Calculations on Sc2Si3 (scandium silicide) [Fdd2] with PET-OMAD-S (machine-learned potential) yield a cell volume per atom of 16.2 Å³/atom.

With rMS-RPBEl, we obtain for Sr2ScRuO6 (strontium scandium ruthenium oxide) [Fm-3m] (remark: not the ground state) a cell volume per atom of 13.2 Å³/atom.

With r²SCAN+D3(BJ)+SOC, we obtain for TaNb2Au6In3 [Cmmm] a cell volume per atom of 18.1 Å³/atom.

With DFT (LDA), we obtain for scheelite-type WBaO4 [I41/a] (input structure in space group I41/a) a cell volume per atom of 15.9 Å³/atom.

Calculations on cubic perovskite NbBaO3 (5 GPa) with WC yield a cell volume per atom of 13.3 Å³/atom. As measured, NbBaO3 (Pm-3m) at ambient pressure has a volume of 13.18 Å³/atom (diffraction).

With LAK, we obtain for Ta2PtPd intermetallic [Cmmm] ((001)-plane biaxial strain: +1.5%) a cell volume per atom of 17.1 Å³/atom.

Calculations on ordered In0.5Ga0.5N [I-42d] ((001)-plane biaxial strain: +1%) with DFT-PBEsol yield a cell volume per atom of 13.4 Å³/atom.

Calculations on CdZn2S2Se [Cmc21] with DFT-PBEsol yield a cell volume per atom of 21.9 Å³/atom.

Calculations on Hg3BeMg2Se3Te3 [Cm] with DFT-PBEsol yield a cell volume per atom of 28.4 Å³/atom.

With DFT-HSE06, we obtain for Ca2CuAuGa intermetallic [Cm] a cell volume per atom of 22.3 Å³/atom.

With CHGNet 0.3.0 (machine-learned potential), we obtain for AgNbO3 (silver niobium oxide) [R-3c] a cell volume per atom of 12.6 Å³/atom. When AgNbO3 (Pbcm) is measured, the volume is 12.15 Å³/atom (292 K, diffraction).

With DFT-PBEsol, we obtain for CsRb3Pb4I12 (cesium rubidium lead iodide) [Pm] a cell volume per atom of 42.4 Å³/atom.

Calculations on V2Nb5 intermetallic [R-3m] with DFT-r2SCAN yield a cell volume per atom of 16.7 Å³/atom.

Calculations on Na2CoSnO4 (sodium cobalt tin oxide) [P2/m] with DFT-PBEsol yield a cell volume per atom of 11.4 Å³/atom.

Calculations on Sc3BrCl2I6 [Cm] with vdW-DF3-opt2 yield a cell volume per atom of 40.9 Å³/atom.

Calculations on SrZn2Al2 intermetallic [P4/mmm] with DFT-HSE06 yield a cell volume per atom of 20.8 Å³/atom.